{"compound": "SnSrP", "system": "thin film exposing the (100) face, about 9 Å thick (on the ordered crystal's own axes)", "method": "PBEsol", "a [Å]": 4.324, "b [Å]": 8.891, "average nearest-neighbor distance [Å]": 2.623, "out-of-plane distance between the outermost atoms [Å]": 6.435}
{"compound": "TiSi", "system": "(010) film, about 9 Å thick, with C for the outermost Si", "method": "LDA", "WF [eV]": 3.00}
{"compound": "C14 Os2Sc", "system": "(10-10) surface plane, 13.4 Å film", "method": "r²SCAN", "WF [eV]": 3.63}
{"compound": "alpha-SnS", "space_group": "Pnma", "system": "(010) surface plane, 4.0 Å film", "method": "PBE", "ionisation energy [eV]": 5.06, "experiment": "SnS (Pnma): ionisation energy = 4.71 eV (single crystal, 300 K, XPS)"}
{"compound": "Pb2Cs2Cl3IBr2", "space_group": "Pmm2", "method": "PBEsol", "directional harmonic mean hole mass ⟨1/mh*⟩⁻¹ [m_0]": 0.199}
{"compound": "S", "space_group": "P3_121", "method": "PET-MAD-S 1.6+D3(BJ) (machine-learned potential)", "mean atomic volume [Å³ per atom]": 24.9, "experiment": "S (Fddd): volume = 25.76 Å³/atom (298 K, diffraction)"}
{"compound": "Cu5SbAsO10", "space_group": "P1", "method": "r²SCAN", "mean separation ⟨d⟩ between antimony and its 4 closest neighbors [Å]": 1.889}
{"compound": "ζ-Nb4C3", "system": "silicon replacing carbon (site 2 of 2), 1 in 12", "method": "PBE", "mean density of states in a window of roughly ±0.4 eV centred on EF [states/eV per atom]": 0.374}
{"compound": "chalcopyrite InAgSe2", "space_group": "I-42d", "system": "(110) surface plane, 6.4 Å film", "method": "PBEsol", "electron affinity χ [eV]": 4.38}
{"compound": "RuSeTe", "space_group": "Pmn2_1", "system": "(100) surface plane, 3.9 Å film", "method": "HSE06", "WF [eV]": 4.85}
{"compound": "AlGaIn2P4", "space_group": "P3m1", "system": "(11-20) surface plane, 10.1 Å film", "method": "PET-MAD-S 1.6+D3(BJ) (machine-learned potential)", "specific surface energy [J/m2]": 0.82}
{"compound": "Hf5CPN3", "space_group": "Cm", "method": "PBE", "mean atomic volume [Å³ per atom]": 13.1}
{"compound": "GaInSeTe", "system": "2D form", "method": "PBEsol", "remark": "doubtful", "ionisation energy [eV]": 4.89}
{"compound": "Al2FeF9", "space_group": "P-3m1", "method": "PBE", "enthalpy of formation [eV/atom]": -3.02}
{"compound": "NiK2O2", "space_group": "I4/mmm", "system": "barium replacing potassium, under -1% of biaxial strain in the (001) plane, 1 in 10", "method": "PBEsol", "remark": "doubtful", "mean dopant–neighbour distance over the 5 closest atoms [Å]": 2.638}
{"compound": "CuCaP", "space_group": "P6_3/mmc", "method": "LDA", "remark": "doubtful", "mean density of states in a window of roughly ±0.4 eV centred on EF [states/eV per atom]": 0.135}